According to MACE-MPA-0 (machine-learned potential), Hg2CuTi-type Mn2CoGe has a volume of 11.9 Å³ per atom.

At the SevenNet-0 (machine-learned potential) level, InSc2N3 (space group P-3m1) (biaxially strained by +1.6% in the (0001) plane) shows a volume of 12.1 Å³ per atom.

According to SevenNet-0 (machine-learned potential), SrPbTi2O6 (space group I-42m) (+1.5% biaxial strain in the (110) plane) has a volume of 12.7 Å³ per atom.

As measured, unstrained IrO2 (P42/mnm) has a volume of 10.68 Å³/atom (diffraction). According to LDA, IrO2 (space group P42/mnm) (uniaxial [001] strain of +2%) has a volume of 10.3 Å³ per atom.

At the PBE level, PtNiSi2 (space group Pmn21) (+1.6% biaxial strain in the (100) plane) shows a volume of 14.0 Å³ per atom.

At the PET-MAD-S 1.6 (machine-learned potential) level, Ta8C5 (space group R-3m) shows a volume of 13.1 Å³ per atom.

Measurements on Si (Fd-3m) find a volume of 20.02 Å³/atom (diffraction). According to PBE, Si-XII has a volume of 18.2 Å³ per atom.

At the MACE-MPA-0 (machine-learned potential) level, GaSb2 (space group Pa-3) shows a volume of 26.2 Å³ per atom.

According to r2SCAN, Ni4SiGe3 (space group Pm) has a volume of 12.9 Å³ per atom.

In experiments on RbI (Fm-3m), the volume is 49.47 Å³/atom (diffraction). At the PBE level, B2 RbI shows a volume of 45.1 Å³ per atom.

At the r2SCAN level, In2Ga2SeTe3 (space group Fmm2) shows a volume of 30.2 Å³ per atom.

According to PET-OMat-S (machine-learned potential), PtCuSn2 (space group P-3m1) has a volume of 20.1 Å³ per atom.

Measurements on ZrAs (P63/mmc) find a volume of 20.16 Å³/atom (diffraction). At the r²SCAN+rVV10 level, ZrAs (space group Fm-3m) shows a volume of 20.2 Å³ per atom.

At the PBEsol level, TaWCN (space group Cm) shows a volume of 10.5 Å³ per atom.

At the PBE level, TaNb3Bi4 (space group Pmm2) (under 6 GPa pressure) shows a volume of 22.1 Å³ per atom.

According to PBEsol, Co3Cu (space group I4/mmm) (biaxially strained by -1.6% in the (110) plane) has a volume of 10.5 Å³ per atom.

At the PBE level, Li2PtOsO6 (space group R-3) (biaxially strained by -2% in the (0001) plane) shows a volume of 10.0 Å³ per atom.

At the r2SCAN level, Y3Sc3FeSb2 (space group Amm2) shows a volume of 24.4 Å³ per atom.

Measurements on KCdF3 (Pnma) find a volume of 16.13 Å³/atom (diffraction). According to PBEsol, cubic KCdF3 has a volume of 17.0 Å³ per atom.

At the PET-OMat-S (machine-learned potential) level, GeSi2O6 (space group C2) (uniaxial [010] strain of +1.5%) shows a volume of 13.8 Å³ per atom.

At the PBE level, Fe4Co2PtNi (space group C2/m) (+1% biaxial strain in the (001) plane) shows a volume of 12.2 Å³ per atom.

Experiment gives unstrained CdSe (P63mc) a volume of 28.05 Å³/atom (diffraction). According to bond-order (force field), wurtzite CdSe (space group P63mc) (+2.4% biaxial strain in the (0001) plane) has a volume of 28.4 Å³ per atom.

At the PBE level, Sn2Al5 (space group I4/mmm) shows a volume of 20.4 Å³ per atom.

At the PBEsol level, Sc2InGaS6 (space group Cm) (biaxially strained by +2% in the (001) plane) shows a volume of 21.6 Å³ per atom.